{"formula": "ordered In₀.₆Ga₀.₄Sb", "sg": "R3m", "xc": "r2SCAN", "computed E_gap [eV]": 0.00}
{"formula": "MnAlF₅", "sg": "Immm", "case": "+1.6% equibiaxial strain in (100)", "xc": "DD-r²SCANH", "computed E_gap [eV]": 9.70}
{"formula": "In₂SnTeO₈", "sg": "Cmmm", "case": "under 6 GPa pressure", "xc": "HSE06", "computed E_gap [eV]": 2.85}
{"formula": "CaMgSe₂", "sg": "P4/mmm", "case": "-1.5% equibiaxial strain in (100)", "xc": "B3LYP", "computed E_gap [eV]": 2.48}
{"formula": "Pt₂Ge₂TeS", "sg": "P2₁", "xc": "HSE06", "computed E_gap [eV]": 0.59}
{"formula": "Pb₃O₄", "sg": "Pbam", "case": "+1.5% uniaxial strain parallel to [010]", "xc": "r²SCANh", "computed E_gap [eV]": 1.90, "experimental value": "unstrained Pb3O4 (P42/mbc): band gap = 2.1 eV (powder, optical)"}
{"formula": "Sr₂ZnO₂Cl₂", "sg": "C2/m", "xc": "HSE06", "computed E_gap [eV]": 5.41, "experimental value": "Sr2ZnO2Cl2 (I4/mmm): band gap = 3.66 eV (powder, 295 K, diffuse reflectance)"}
{"formula": "GaPV₂O₈", "sg": "C2/m", "case": "lattice fixed to that of AlGaV₂O₈", "xc": "r2SCAN", "remark": "doubtful: the gap is so narrow that the bands may be crossed or inverted", "computed E_gap [eV]": 0.13}
{"formula": "NiAl₂", "sg": "Immm", "xc": "HSE06", "computed E_gap [eV]": 0.00}
{"formula": "Ni₂PtAg₃Bi₆", "sg": "R3̄", "case": "+1% equibiaxial strain in (0001)", "xc": "HSE06", "computed E_gap [eV]": 0.00}
{"formula": "ordered AlP₀.₂₅As₀.₇₅", "sg": "P3m1", "case": "lattice fixed to that of Ga₄PAs₃", "xc": "PBEsol", "computed E_gap [eV]": 1.55}
{"formula": "ordered ZnS₀.₅Se₀.₅", "sg": "R3m", "xc": "DD-RSH-CAM", "computed E_gap [eV]": 3.08}